Calculated properties

formula, symmetry, case, lab value, method, remark, result
SnSSe, -, "Sb substituting for S in a sheet, 1 in 12", -, HSE12, -, calculated largest eigenvalue gap in the neighborhood of the Fermi level 1.194 eV; calculated HOMO-LUMO energy gap ΔEHL 1.194 eV; total spin moment ms of the cell 1 μ_B; maximum local spin moment 0.379 μ_B
ordered Rb₀.₅K₂.₅As, "P3m1, No. 156", "Vac(K) (q = 0) center (next to 3 As, 3 K and 3 Rb), simulation box of 24 atoms", -, HSE06, -, calculated largest eigenvalue gap in the neighborhood of the Fermi level 0.323 eV; calculated HOMO-LUMO energy gap ΔEHL 0.000 eV; total spin moment ms of the cell 1 μ_B; maximum local spin moment 0.263 μ_B
Ba₄Ti₃O₁₀, "Fmm2, No. 42", -, -, Hartree-Fock, -, calculated largest eigenvalue gap in the neighborhood of the Fermi level 12.79 eV; calculated HOMO-LUMO energy gap ΔEHL 12.79 eV
SrCu₂O₂, "Fddd, No. 70", "Se(Cu) center, 1-in-12 replacement", undoped SrCu2O2 (I41/amd): band gap = 3.3 eV, RS-DDH, "doubtful: the moment doesn't fit the electron count, so bands are partly filled on this k-mesh", calculated largest eigenvalue gap in the neighborhood of the Fermi level 1.899 eV; calculated HOMO-LUMO energy gap ΔEHL 0.000 eV; total spin moment ms of the cell 0.750 μ_B; maximum local spin moment 0.235 μ_B